First-principles data

monoclinic In2ZrF6 in C2/m, monoclinic
functional: hybrid DFT (HSE06)
remark: doubtful: it relaxed to a cell whose proportions differ from the given one's by over 8%
computed widest band gap in the vicinity of the Fermi level: 3.978 eV
computed ε(lowest unoccupied) − ε(highest occupied): 3.978 eV

HP2-SiS2 in P2_1/c, monoclinic, Ge dopant on a Si site (Ge_Si) (site 1 of 3), 1 in 12
functional: hybrid DFT (HSE06)
computed widest band gap in the vicinity of the Fermi level: 3.735 eV
computed ε(lowest unoccupied) − ε(highest occupied): 3.735 eV

monoclinic Li2ThTl2S4 in C2/m, monoclinic, Sb dopant on a S site (Sb_S) (next to 1 Li), 1 in 16
functional: hybrid DFT (HSE06)
computed widest band gap in the vicinity of the Fermi level: 0.918 eV
computed ε(lowest unoccupied) − ε(highest occupied): 0.567 eV
net spin magnetic moment per cell: 1 μB
maximum local spin moment: 0.427 μB

rhombohedral Rb2AuCl in R-3m, rhombohedral
functional: HLE17
computed widest band gap in the vicinity of the Fermi level: 3.454 eV
computed ε(lowest unoccupied) − ε(highest occupied): 3.454 eV

trigonal KCrS2O8 in P-3, trigonal, Se dopant on a S site (Se_S), 1 in 6
functional: r²SCAN+rVV10
computed widest band gap in the vicinity of the Fermi level: 3.066 eV
computed ε(lowest unoccupied) − ε(highest occupied): 3.066 eV

monoclinic Sr3Al2P4 in C2/c, monoclinic, Ti dopant on an Al site (Ti_Al), 12.5% Ti
functional: hybrid DFT (HSE06)
remark: doubtful
computed widest band gap in the vicinity of the Fermi level: 1.311 eV

rhombohedral CuHfNS in R-3m, rhombohedral
functional: B3PW91
computed widest band gap in the vicinity of the Fermi level: 2.232 eV
computed ε(lowest unoccupied) − ε(highest occupied): 2.232 eV

monoclinic Cd4ZnSTe4 in Cm, monoclinic, neutral Zn-on-Cd antisite (Zn_Cd) (site 2 of 4), 30-atom cell
functional: hybrid DFT (HSE06)
computed widest band gap in the vicinity of the Fermi level: 1.471 eV
computed ε(lowest unoccupied) − ε(highest occupied): 1.471 eV

hexagonal LaSF in P6_3/mmc, hexagonal, neutral interstitial S (S_i), 24-atom cell
functional: DFT (PBEsol)
computed widest band gap in the vicinity of the Fermi level: 1.599 eV
computed ε(lowest unoccupied) − ε(highest occupied): 1.599 eV
observed: undoped LaSF (P4/nmm): band gap 2.71 eV (powder, diffuse reflectance)

rhombohedral LiLa2FeO6 in R-3, rhombohedral, Zr dopant on a La site (Zr_La), 1 in 8
functional: hybrid DFT (HSE06)
remark: not the ground state; doubtful
computed widest band gap in the vicinity of the Fermi level: 2.042 eV

monoclinic Na2ThAg2Se4 in C2/m, monoclinic, K dopant on a Na site (K_Na), 1 in 8
functional: hybrid DFT (HSE06)
computed widest band gap in the vicinity of the Fermi level: 2.012 eV
computed ε(lowest unoccupied) − ε(highest occupied): 2.012 eV

CoGeO3 in C2/c, Al substituting for Ge, 1 in 8
functional: r²SCAN0
remark: doubtful
computed widest band gap in the vicinity of the Fermi level: 1.974 eV

alpha-NiMoO4, Pt dopant on a Ni site (Pt_Ni) (site 2 of 2), 1 in 4
functional: PBEsol+SOC
remark: doubtful
computed widest band gap in the vicinity of the Fermi level: 0.274 eV
observed: undoped NiMoO4 (C2/m): band gap 2.2 eV

Ba2HgAsSb in P-1, neutral Ba vacancy (8-fold site), 30-atom cell
functional: M05-2X
computed widest band gap in the vicinity of the Fermi level: 1.488 eV
computed ε(lowest unoccupied) − ε(highest occupied): 0.000 eV

monoclinic ordered Sn0.125Si0.875C in C2, monoclinic, neutral C-on-Si antisite (C_Si) (site 2 of 4), 48-atom cell
functional: HISS+SOC
computed widest band gap in the vicinity of the Fermi level: 2.834 eV
computed ε(lowest unoccupied) − ε(highest occupied): 2.834 eV

TlHgAsS3 in Cmce
functional: DFT (PBEsol)
computed widest band gap in the vicinity of the Fermi level: 1.292 eV
computed ε(lowest unoccupied) − ε(highest occupied): 1.292 eV